Simulation summary

Calculations on B2Ni6Si (No. 71) with DFT (PBEsol) yield a volume per atom of 9 Å^3/atom.
With r2SCAN+rVV10, we obtain for Bi2CaZn (No. 139) a volume per atom of 27 Å^3/atom.
With DFT (r2SCAN), we obtain for KRh2As2 (I4/mmm) a volume per atom of 21 Å^3/atom.
With hybrid DFT (HSE06), we obtain for ilmenite-type GeO3Zn (No. 148) a volume per atom of 10 Å^3/atom.
As measured, PdSrTl2 (Cmcm) has a volume of 25.20 Å³/atom (273 K, diffraction). With DFT (r2SCAN), we obtain for PdSrTl2 (No. 63) a volume per atom of 26 Å^3/atom.
With DFT (r2SCAN), we obtain for C3Hf2Nb2 (No. 166) a volume per atom of 13 Å^3/atom.
Calculations on TiNb3S6 (P6322) with DFT (r2SCAN) yield a volume per atom of 18 Å^3/atom.
Calculations on As2Ti3Zr (No. 107) with DFT (r2SCAN) yield a volume per atom of 17 Å^3/atom.